First-principles data

r²SCAN with independent particles and HSE06's gap gives Bi2GeTeO8 (P-1, No. 2) (gap: HSE06, wavelength: 589, thickness: 500) an ε∞ (IPA) of 4.79.
r²SCAN+rVV10 gives Rb2Ge2O3 (R-3m, No. 166) a mass density of 4.31 g cm⁻³, an E_hull (compound itself excluded from the hull) of 73 meV/atom and a crystal binding energy relative to isolated atoms of 4.22 eV/atom.
r²SCAN gives Os3Al (Fm-3m, No. 225) a magnetic moment of 0.35 μB per atom.
GGA-PBE predicts that Mg3(BO3)I3 (P-1, No. 2) has a mass density of 2.82 g cm⁻³, an E_hull (compound itself excluded from the hull) of 42 meV/atom and a crystal binding energy relative to isolated atoms of 4.30 eV/atom.
r²SCAN+rVV10 predicts that TlCoF3 (P4/mmm) has a largest atomic magnetic moment of 2.57 μB, a net magnetization of 0.00 T and an energy advantage of parallel spin alignment over the best alternative arrangement of -86 meV per magnetic atom.
HSE gives PbMgF6 (R3, No. 146) a calculated Eg of 5.27 eV.
r²SCAN+rVV10 gives Cs3As (I4/m, No. 87) a volume of 57.2 Å3/atom. In the lab, Cs3As (P63cm) shows a volume of 46.77 Å³/atom (293 K, diffraction).
GGA-PBE gives LiCaBi (Pnma, No. 62) a calculated direct band gap of 0.58 eV.
r²SCAN+rVV10 predicts that K2CoO2 (Pnma, No. 62) has a magnetic moment of 0.00 μB per atom.
r²SCAN+U predicts that MnO (P321, No. 150) has a volume of 13.2 Å3/atom. In experiments on MnO (Fm-3m), the volume is 10.99 Å³/atom (diffraction).
r²SCAN+rVV10 gives Rb2Bi2TiS6 (P-31m, No. 162) a volume of 27.5 Å3/atom.
r²SCAN predicts that Hf5Sn2Sb2 (Cmcm, No. 63) has a magnetic moment of 0.00 μB per atom.
r²SCAN+rVV10 gives CsLuHf2O6 (P-3m1, No. 164) a calculated Eg of 3.09 eV.
r²SCAN+D4 gives LaBr3 (P6_3/mmc, No. 194) a magnetic moment of 0.00 μB per atom.
r²SCAN+rVV10 gives Li2BaSnSe4 (I-42m, No. 121) a volume of 26.8 Å3/atom.
HSE predicts that K2PtI4 (P4/mmm, No. 123) has a calculated Eg of 2.26 eV.